DFT results

Crystal  Space group  System  Method  Remark  Result  expt.
Ga1 Se1  -  ultrathin sheet  DFT-PBEsol  without LO-TO splitting  top zone-centre optical mode 313 cm⁻¹  -
Si8 Ti3 Zr1  Amm2, orthorhombic  +1.5% [100] uniaxial strain  DFT-r2SCAN  -  maximum distance from Si to its first-shell neighbors 3.175 Å; ⟨ε$_{⊥}$⟩ -0.373 %  -
Cd1 Mg2 Se4 Zn1  P4/mmm, tetragonal  -  DFT-r2SCAN  -  atomic volume 20.9 A^3/atom  -
InGa2AlO6  R3  -  MACE-MPA-0+D3(BJ) (machine-learned potential)  -  minimum optical phonon frequency ω$_{min}$ at the Γ point (imaginary modes negative) 144.8 cm⁻¹  -
In6P5As  C222  -2.4% biaxial strain in the (001) plane, other dimensions held  PET-MAD-S 1.6 (machine-learned potential)  -  minimum optical phonon frequency ω$_{min}$ at the Γ point (imaginary modes negative) 55.94 cm⁻¹  -
L21 MnFe$_{2}$Al  -  +1.6% [110] uniaxial strain  DFT-PBEsol  not the ground state; doubtful  density of electronic states g(E) within roughly 0.2 eV on either side of the Fermi level 0.464 states/eV per atom; DOS spin polarization near E$_{F}$ 82.27 %  -
Ce2 S5 Sn1  Pbam, orthorhombic  -0.5% isotropic strain within the (100) plane  DFT (LDA)  -  atomic volume 20.1 A^3/atom  -
Bi2SeTe2  -  sheet  PBE0@PBE  -  conduction band minimum below the vacuum level 4.08 eV  -
orthorhombic MnP  Pnma, orthorhombic  -  DFT-PBE  -  length of lattice vector a 5.186 Å; lattice parameter b 3.155 Å; lattice parameter c 5.841 Å; crystallographic density D$_{x}$ 5.971 g cm⁻³; mean NN distance 2.262 Å; minimum first-shell distance around P 2.262 Å  a = 5.26, b = 3.173, c = 5.916 Å (diffraction, on the paper's own axes), density = 5.706 g/cm³ (X-ray)
rutile ZnF$_{2}$  -  -0.8% [100] uniaxial strain  DFT-PBEsol  -  theoretical lowest direct bandgap 3.349 eV  unstrained ZnF2 (P42/mnm): band gap = 7.0 eV
As1 Li6 Nb1 O8  P2, monoclinic  -  DFT-PBEsol  -  atomic volume 8.9 A^3/atom  -
Si2CGe  P3m1  -  vdW-DF  -  atomic volume 16.4 A^3/atom  -
Li12 Mn4 O11 S1  Amm2, orthorhombic  -  DFT-HSE06  not the ground state  largest on-site spin moment 3.154 μ_B  -
hexagonal close-packed Rh  -  -  GFN1-xTB (tight binding)  -  minimum optical phonon frequency ω$_{min}$ at the Γ point (imaginary modes negative) 91.10 cm⁻¹  -
CsCl-type LaHg  -  -  DFT (LDA)  -  atomic volume 27.7 A^3/atom  volume = 28.25 Å³/atom (diffraction)
Mg1 O2 Zn1  P3m1, trigonal  ordering with P3m1 symmetry, 33% of pairs unlike  DFT-r2SCAN  -  theoretical E$_{g}$ 2.15 eV  Mg0.5Zn0.5O (alloy): band gap = 4.5 eV (film)
RuPtNi2Ge4  Pm  +1.2% biaxial strain in the (001) plane  DFT-PBE  -  density of electronic states g(E) within roughly 0.2 eV on either side of the Fermi level 0.307 states/eV per atom  -
Na2FeO3  Cmc21  -0.5% biaxial strain in the (001) plane  LDA+U  -  theoretical E$_{g}$ 0.59 eV  -
Au4InBi  R3  +3% uniaxial strain along [0001], other dimensions held  DFT-PBEsol  without LO-TO splitting  top zone-centre optical mode 172 cm⁻¹  -
Ge1 Si1 Ta1 Ti1  Pmmm, orthorhombic  -3% isotropic strain within the (010) plane  WC  -  atomic volume 15.0 A^3/atom  -
In3Ga3Se5Te  Cm  -  PBE+D3(BJ)  -  theoretical E$_{g}$ 0.45 eV  -
Al2 O6 Pb1 Zr1  R32, rhombohedral  -  vdW-DF-C09  -  hole effective mass (harmonic mean over directions) 1.260 m_e  -
C14 TiMn$_{2}$  -  -2.25% (0001) biaxial strain, out-of-plane dimension fixed  DFT (LDA)  -  density of electronic states g(E) within roughly 0.4 eV on either side of the Fermi level 1.264 states/eV per atom; strain energy per atom 21.77 meV per atom; direction-averaged in-plane stress σ$_{ip}$ (positive for tension) -14.47 GPa  -
Cd1 Cl4 Mg1  -  ultrathin sheet, -2% in-plane uniaxial strain perpendicular to the shortest lattice vector  HSE06@PBE  -  theoretical lowest direct bandgap 5.794 eV  -